hexagonal diamond Si (P63/mmc), +1.5% uniaxial strain along [11-20] by MS2 -> computed energy band gap 0.66 eV; vs experiment: unstrained Si (4-layer polytype, P63/mmc): band gap = 1.2 eV (optical transmission)
rhombohedral InOF (R-3m, no. 166) by PBEsol -> D_calc 7.053 g/cm³, mean distance to the closest neighbouring atom 2.209 Å, unit-cell edge length a 3.641 Å, c 18.43 Å, average distance from the In site to its 8 nearest neighbors 2.266 Å; vs experiment: InOF (Fddd): density = 6.6 g/cm³
Au (Fm-3m), +2% biaxial strain in the (001) plane by PBEsol -> D_calc 19.15 g/cm³, mean distance to the closest neighbouring atom 2.866 Å, shortest Au nearest-neighbour distance 2.866 Å, longest center-to-vertex distance in the Au coordination polyhedron 2.944 Å, lattice strain Δd/d0 of the (001) planes -3.455 %; vs experiment: unstrained Au (native gold, Fm-3m): density = 19.3 g/cm³
cubic Na (Im-3m, no. 229) by PBE -> computed energy band gap 0.00 eV; vs experiment: band gap = 0 eV (bcc, a metal, no gap)
2H delafossite AgAlO2, at 8 GPa by PBEsol (remark: without LO-TO splitting) -> highest Γ-point phonon frequency 819 cm⁻¹; vs experiment: AgAlO2 (3-layer polytype, R-3m) at ambient pressure: highest zone-centre phonon = 711 cm⁻¹ (powder, Raman)
monoclinic AlBN2 (Cm, no. 8) by PBE -> average electron effective mass 0.73 m_e
ReB2-type OsB2 by PET-OMAD-S (machine-learned potential) -> average volume per atom 8.9 Å3/atom; vs experiment: OsB2 (Pmmn): volume = 9.14 Å³/atom (diffraction)
trigonal B2NP (P3m1, no. 156), +1.5% biaxial strain in the (0001) plane by PBEsol -> computed energy band gap 0.43 eV